Simulation summary

Crystal  Symmetry  System  measured  Functional  Remark  Result
HfPdZn2  F-43m  -  -  PET-OMat-S (machine-learned potential)  -  bulk modulus 126 GPa
ScBiO3  R-3  -  -  r2SCAN  without LO-TO splitting  highest zone-center phonon 575 cm-1
rock-salt CaO  Fm-3m  +4.5% shear strain between [110] and [001]  unstrained CaO (Fm-3m): refractive index 1.838 (free lime in clinker)  HSE06+BSE  -  binding energy of the lowest direct exciton 0.478 eV; energy of the lowest bright exciton 5.059 eV; refractive index at 589 nm with excitons 2.026
AuInSn  R-3m  -  -  MACE-MPA-0 (machine-learned potential)  -  formation energy -0.20 eV/atom
NiCu2In  P4/mmm  -  -  PET-OMAD-S (machine-learned potential)  -  shear modulus (Hill average) 48.73 GPa; Young's modulus (Hill average) 130.7 GPa; elastic constant C11 175.4 GPa; elastic constant C12 129.0 GPa; elastic constant C13 113.7 GPa; elastic constant C33 171.6 GPa
BaSrPdAg  Amm2  -  -  r2SCAN+SOC  -  density of states within about 0.2 eV of the Fermi level 0.493 states/eV per atom; mean Fermi velocity 5.117 10⁵ m/s
TiSiC2  Pmn21  -  -  PBEsol  -  shear modulus (Hill average) 73.54 GPa; Young's modulus (Hill average) 195.3 GPa; Poisson's ratio (Hill average) 0.328; longitudinal speed of sound in a polycrystal 8.945 km/s; transverse speed of sound in a polycrystal 4.526 km/s
MgGeN2  I-42d  -  -  r2SCAN+D3(BJ)-ATM  -  hole mass (harmonic mean over directions) 0.592 m_e
YCuSe2  C2/m  -  -  LDA  -  formation energy -1.26 eV/atom
indium monophosphide  P63/mmc  at 2 GPa  -  r2SCAN+rVV10  -  density of states within about 0.2 eV of the Fermi level 0.303 states/eV per atom; mean Fermi velocity 6.168 10⁵ m/s
AlB2N3  P3m1  at 1.5 GPa  -  r2SCAN  -  volume 7.4 Å³/atom
HfRhCuAl  F-43m  -  -  MACE-MPA-0 (machine-learned potential)  -  lowest optical phonon at the zone centre (negative if imaginary) 104.5 cm⁻¹
Ni3Sb  Pm-3m  -  Ni3Sb (Pmmn): volume 13.02 Å³/atom (diffraction)  HISS  -  volume 12.2 Å³/atom
Mo2InSn3  Fmm2  -  -  r2SCAN  -  volume 20.9 Å³/atom
W3Mo  Cmmm  -  -  EAM (force field)  -  volume 15.9 Å³/atom
MgCdHg2Se4  I-42m  -  -  LDA  doubtful: the gap is so narrow that the bands may be inverted  electron effective mass 0.03 m_e
Y2AgGa  P4/mmm  -  -  r2SCAN  -  resistivity from phonons at 300 K (in the basal plane) 30.78 μΩ cm; resistivity from phonons at 300 K (along c) 31.87 μΩ cm; electron-phonon coupling constant λ 0.353; electrons' mean free path at 300 K 5.729 nm
NbWMo2  P4/mmm  -  -  HSE06  -  formation energy -0.11 eV/atom
CaZn  P4/mmm  on the lattice of EuZn  -  PBEsol  -  density of states within about 0.4 eV of the Fermi level 0.680 states/eV per atom; highest zone-centre vibration of the computed cell 174.1 cm⁻¹
BiInS2  R3m  -  -  B3PW91  doubtful: the step to a band edge, which was taken from another method's bands, may not hold here  calculated smallest direct gap 0.807 eV
Ca2Mg2AsS2Cl  Imm2  -  -  WC  -  formation energy -1.67 eV/atom
β-NaS  P63/mmc  -  -  PBEsol  -  calculated band gap 1.23 eV
L12 FePd3  Pm-3m  -  -  vdW-DF-cx  -  lowest optical phonon at the zone centre (negative if imaginary) 146.7 cm⁻¹
Sr2CuZnO4  P4/mmm  on the lattice of Ba2CuZnO4  -  r2SCAN  -  mean distance to the nearest neighbour 2.045 Å; mean distance from the Sr site to its 8 nearest neighbours 2.789 Å
MoNi2  P6/mmm  -  -  MACE-MPA-0 (machine-learned potential)  -  elastic constant C44 59.98 GPa; Poisson's ratio (Hill average) 0.342; longitudinal speed of sound in a polycrystal 6.322 km/s; transverse speed of sound in a polycrystal 3.100 km/s; elastic Debye temperature 448.6 K
BeAl2Te4  I-4  -  -  PBEsol  -  hole mass (harmonic mean over directions) 0.298 m_e; shear modulus (Hill average) 24.29 GPa; Young's modulus (Hill average) 60.16 GPa; elastic constant C11 60.32 GPa; elastic constant C12 30.36 GPa
MgCdSe2  P-4m2  -  -  HSE06  without LO-TO splitting  highest zone-center phonon 313 cm-1
TiFeO3  Amm2  -  TiFeO3 (R-3): volume 10.53 Å³/atom (diffraction)  SevenNet-0 (machine-learned potential)  -  volume 12.3 Å³/atom
LiFeBr4  I-4  -  -  HSE06  -  calculated band gap 3.08 eV
Mg4S2SeTe  P4mm  -  -  SCAN  -  electron effective mass 0.33 m_e
MoSi3C4  Cm  -  -  HSE06  -  density of states within about 0.2 eV of the Fermi level 0.107 states/eV per atom
SrCaIr4Ge4  Cmmm  -  -  HSE06  -  density of states within about 0.4 eV of the Fermi level 0.219 states/eV per atom; shear modulus (Hill average) 80.07 GPa; Young's modulus (Hill average) 196.9 GPa; highest zone-centre vibration of the computed cell 267.1 cm⁻¹; energy of mixing from SrIr2Ge2 and CaIr2Ge2 in the I4/mmm structure 3.184 meV/atom; Poisson's ratio (Hill average) 0.230